Calculated properties

Calculations on W<sub>2</sub>CuLuO<sub>8</sub> [No. 13] with DD-r2SCANH with spin-orbit coupling yield an excess of the smallest direct bandgap over the fundamental bandgap at the DD-r2SCANH level of 0.14 eV.

With r2SCAN+rVV10, we obtain for AgPbBr3 [Cmcm] a formation enthalpy of -0.81 eV/atom.

Calculations on interstitial H in Ca3Pd2 [R-3] with DFT-r2SCAN yield a binding energy of a single interstitial H atom of 0.67 eV, an excess volume of the cell with one added H atom over the pristine cell of -7.8 Å^3 and a change in total magnetization of the cell upon insertion of one H atom of 0.00 μB.

Calculations on BiInK<sub>2</sub> (110) [No. 57] with r2SCAN+rVV10 yield a surface energy σ of 0.33 J m⁻².

Calculations on YBaNaSe<sub>3</sub> [No. 63] with DFT-HSE06 yield a formation enthalpy of -1.89 eV/atom.

With DFT-r2SCAN, we obtain for ordered Hg<sub>0.5</sub>Zn<sub>0.5</sub>Se [No. 122] a bulk modulus B<sub>0</sub> of 57 GPa.

With DFT-r2SCAN, we obtain for Pd<sub>2</sub>LaLi<sub>4</sub> [No. 136] a calculated electronic band gap of 0.00 eV.

Calculations on the (21-31) surface of La2Pd6P3 [P-62m] with DFT-PBEsol yield a surface energy σ of 1.37 J m⁻².

With G0W0 with spin-orbit coupling, we obtain for W<sub>7</sub>Zr<sub>24</sub>CrN<sub>48</sub> [No. 8] a calculated electronic band gap of 2.50 eV.

Calculations on Mg<sub>2</sub>CaF<sub>6</sub> [No. 12] with DFT-r2SCAN yield a formation enthalpy of -3.93 eV/atom.

With DFT-r2SCAN, we obtain for ZnAgZr (001) [No. 129] a surface energy σ of 0.93 J m⁻².

With DFT-r2SCAN, we obtain for the (11-1) surface of Cs16PbHg7I8Br24 [Cm] (remark: perhaps lowered by a distortion) a surface energy σ of 0.10 J m⁻².

With DFT-r2SCAN, we obtain for MgCdO2 [R-3m] an E<sub>form</sub> of the lowest-energy stoichiometric antisite pair of 0.44 eV.

With r2SCAN, against HSE06's band edges, we obtain for the point defect Sb<sub>O</sub> in LaYO<sub>4</sub> [No. 8] a depth of the donor charge transition level from the CBM of 4.08 eV and a deepest defect transition level, from the nearer of the VBM and CBM of 1.44 eV.

With GW (G₀W₀@r2SCAN), we obtain for Ga<sub>2</sub>ZnGeN<sub>4</sub> [No. 121] (start: r²SCAN) a calculated electronic band gap of 3.30 eV. As measured, Ga2ZnGeN4 (alloy, P63mc) has a band gap of 3.02 eV.

Calculations on InSiTe<sub>3</sub> [No. 162] with evGW0 from r2SCAN yield an evGW0 direct band gap of 1.39 eV.

Calculations on Pd<sub>3</sub>Ca<sub>2</sub>Ge [No. 166] with DFT-r2SCAN yield a bulk modulus B<sub>0</sub> of 99 GPa.

With the study of a defect (r2SCAN, against HSE06's band edges, with one trapped carrier's self-interaction removed), we obtain for the point defect Zn<sub>i</sub> in Ta<sub>3</sub>LuO<sub>9</sub> [No. 11] a defect formation enthalpy at mid-gap E<sub>F</sub> under the growth conditions most favourable to the defect of -2.08 eV and a formation energy of the interstitial with the Fermi level at midgap, referenced to the pure element of -2.08 eV.

With DFT-r2SCAN, we obtain for the point defect v<sub>Al</sub><sup>×</sup> in TiAlN<sub>2</sub> [No. 166] (Al-rich conditions) an E<sub>f</sub> of 1.92 eV.

Calculations on the (110) surface of chalcopyrite ZnGeSb2 [I-42d] with DFT-r2SCAN yield an adsorption energy of intact H<sub>2</sub>O (r²SCAN) of -0.63 eV.

Calculations on Co2MnAl [Fm-3m] with DFT-r2SCAN yield a mean E<sub>vac</sub> for a set of vacancies of 1.66 eV.

Calculations on Ga<sub>4</sub>Sr<sub>3</sub>O<sub>9</sub> [No. 155] with DFT-HSE06 yield a calculated electronic band gap of 4.08 eV.

Calculations on CuAg5 [P4/mmm] with DFT-r2SCAN yield a volume per atom of 16.3 Å^3/atom.

With DFT-r2SCAN, we obtain for Pt<sub>2</sub>Sr<sub>3</sub> (10-11) [No. 148] an adsorption energy E<sub>ads</sub> of H at the r2SCAN level of -0.534 eV, a r²SCAN adsorption energy of CO of -1.23 eV and a difference in adsorption energy (H minus CO) at the r2SCAN level of 0.70 eV.

With DFT-r2SCAN, we obtain for KNaTeO3 [P-3, trigonal] a crystal density of 3.68 g/cm^3, an energy relative to competing phases of 42 meV atom⁻¹ and a cohesive energy (E<sub>coh</sub>) of 3.71 eV/atom.

With r2SCAN, against HSE06's band edges, we obtain for the point defect C<sub>i</sub> in Bi<sub>6</sub>Ca<sub>4</sub>O<sub>13</sub> [No. 38] a depth of the donor charge transition level from the CBM of 0.45 eV and a deepest defect transition level, from the nearer of the VBM and CBM of 0.81 eV.

With DFT-r2SCAN, we obtain for Mn<sub>4</sub>SrO<sub>8</sub> [No. 12] a formation enthalpy of -2.25 eV/atom.

Calculations on interstitial S in ε-Cu3Sn [Pmmn] with DFT-r2SCAN yield an excess volume of the cell with one added S atom over the pristine cell of 34.3 Å^3 and a change in total magnetization of the cell upon insertion of one S atom of 0.00 μB.

With DFT (LDA), we obtain for Zr<sub>2</sub>YN<sub>3</sub> [No. 139] a crystal density of 7.07 g/cm^3, an energy relative to competing phases of 42 meV atom⁻¹ and a Fermi-level density of states of 0.26 per eV per atom.

Calculations on LaNiGeN [P4/nmm] with DFT-r2SCAN yield a volume per atom of 16.0 Å^3/atom.

Calculations on CuZn2GaS4 [I-42m] with r2SCAN+rVV10 yield a volume per atom of 18.9 Å^3/atom. Experiment gives it a volume of 19.03 Å³/atom (299 K, diffraction).

Calculations on the point defect Se<sub>i</sub> in ordered Hf<sub>0.8</sub>Ti<sub>0.2</sub>N [No. 166] with DFT-r2SCAN (remark: with the framework broken) yield a binding energy of a single interstitial Se atom of -6.51 eV.